DFT results

crystal & symmetry & system & method & remark & result & expt. \\
\hline
rock salt RbF & Fm-3m, #225 & - & r2SCAN0 & - & transverse optical phonon frequency at the Γ point 160 1/cm & zone-centre TO phonon = 156 cm⁻¹ (infrared reflectivity oscillator fit) \\
EuB6 & Pm-3m, #221 & - & rev-vdW-DF2 & - & K0 158 GPa & bulk modulus = 157 GPa (single crystal, 298 K, X-ray compression) \\
Fe2(SeO3)3 & P63/m, #176 & - & vdW-DF2 & in its own antiferromagnetic order & magnetization M 0.00 μ_B/atom & - \\
C & Fd-3m, #227 & - & r2SCAN+D4 & - & effective isotropic shear modulus μ 553 GPa; E (polycrystalline average) 1181 GPa; orientation-averaged Poisson's ratio 0.0675; C11 1120 GPa; C12 123 GPa; C13 123 GPa & shear modulus = 534 GPa (diamond, natural diamond), Young's modulus = 1200 GPa (diamond, natural diamond), Poisson's ratio = 0.07 (diamond, indenter), C11 = 1040 GPa (diamond), C12 = 124 GPa (diamond, single crystal, 298 K) \\
CdCl2-type NiI2 & R-3m, #166 & - & vdW-DF2 & - & Ni spin magnetic moment ms 1.28 Bohr magnetons & ordered moment = 1.6 μB (for Ni, at 4.2 K) \\
corundum-type Ti2O3 & R-3c & - & rev-vdW-DF2 & - & Ti spin magnetic moment ms 0.00 Bohr magnetons & - \\
K3SmGa3B12S12I & P6322 & - & r2SCAN & - & V/N 21.1 Å³ per atom & volume = 21.05 Å³/atom (293 K, diffraction) \\
Ag2Nb(S2)(P2S6) & Pnma, #62 & - & MS2 & - & lattice constant a 12.436 Å; lattice constant b 26.677 Å; unit cell dimension c 6.769 Å & a = 12.219, b = 26.372, c = 6.752 Å (diffraction, on the paper's own axes) \\
CeCu2Si2 & I4/mmm, #139 & - & HSE06 & - & effective isotropic shear modulus μ 79.1 GPa; E (polycrystalline average) 191 GPa; orientation-averaged Poisson's ratio 0.208; C11 205 GPa; C12 40.5 GPa; C13 74.1 GPa & - \\
Tl2Te3 & Cc, #9 & - & vdW-DF-cx & - & ΔEf -0.12 eV/atom & Tl2Te3 (C2/c): formation enthalpy = -0.187 eV per atom (at 298 K, by electromotive force measurements) \\
zinc blende MnS & - & - & PBE0 & - & Mn spin magnetic moment ms 4.30 Bohr magnetons & ordered moment = 5 μB (β, for Mn, 4.7 K) \\
Li2SiO3 & Cmc21, #36 & r²SCAN-relaxed geometry & RPA & - & atomization energy per atom 5.24 eV/atom & - \\